Computed values

Task: estimate the WC result for tetragonal ordered In0.25Al0.75P [I-42m, tetragonal] (remark: doubtful: it includes the strain energy of another functional's geometry).
Answer: enthalpy of formation -0.50 eV/atom

Q: What does GGA-PBEsol give for La2CF2 [P-3m1] (remark: doubtful)?
A: The static k value is 96.2.

Task: estimate the PET-OMAD-S (machine-learned potential) result for trigonal Ba2CaSe3 [P-3m1, trigonal].
Answer: average volume per atom 31.7 Å3/atom

Task: estimate the PET-OMat-S (machine-learned potential) result for monoclinic K2NaRbAg2Bi2 [Pm, monoclinic].
Answer: enthalpy of formation -0.30 eV/atom

Q: What does LDA+U give for cubic BaFeO3 [Pm-3m, cubic] ((001) in-plane biaxial strain of -2.25%, no out-of-plane cell relaxation)?
A: The magnetic moment is 0.80 μB per atom.
Experimentally, unstrained BaFeO3 (cubic perovskite, Pm-3m) has a saturation moment per atom of 0.7 μB (powder, in a saturating field, magnetisation).

Q: What does optB88-vdW give for monoclinic Ta2Nb7 [C2/m, monoclinic]?
A: The computed band-gap energy is 0.00 eV.

Task: estimate the DFT-LDA result for SbSI [C2/m].
Answer: average volume per atom 27.9 Å3/atom
Experimentally, SbSI (Pnma) has a volume of 29.49 Å³/atom (diffraction).

Q: What does HSE give for Zn2Cu [P4/nmm]?
A: The enthalpy of formation is -0.04 eV/atom.
As measured, Zn2Cu (phase not stated) has a formation enthalpy of -10.413 kcal/mol.